MoSeTe in P-6m2, no. 187, -3% equibiaxial strain in (0001) by r²SCAN+D3(BJ) => a 3.311 angstrom, unit-cell parameter c 13.76 angstrom, theoretical density 7.690 g/cm3, mean distance to the closest neighbouring atom 2.605 angstrom, smallest first-neighbour distance of tellurium 2.684 angstrom, d_max from Te to its first coordination shell 2.684 angstrom
GeN2Sn in Ima2, no. 46 by HSE06@PBE => theoretical band gap 1.20 eV
W2Mo2SeTe7 in Pm by optB88-vdW (remark: doubtful: it includes the strain energy of another functional's geometry) => formation energy per atom -0.12 eV/atom
MgSnN2 (magnesium tin nitride) in P3m1, no. 156, external pressure of 5 GPa by DFT (LDA) => theoretical band gap 0.00 eV [observed: MgSnN2 (alloy, Fm-3m) at ambient pressure: band gap = 2.3 eV]
MnCoN in Pnma by DFT (LDA) => net magnetization 1.02 μB per atom
Hf5MoC4 in P-3m1 by DFT (PBE) => density of states within about 0.2 eV of the Fermi energy 0.382 states/eV per atom
Y3TaO7 in C2221 by DFT (PBEsol) => theoretical density 6.447 g/cm3, mean distance to the closest neighbouring atom 2.089 angstrom, a 7.468 angstrom, cell length b 10.44 angstrom, unit-cell parameter c 7.398 angstrom, average Y-site bond length (first coordination sphere) 2.319 angstrom [observed: a = 7.424, b = 10.476, c = 7.452 Å (diffraction, on the paper's own axes)]
Mg2CdCo3O6 in R3 by DFT (PBEsol) (remark: not the ground state) => net magnetization 0.75 μB per atom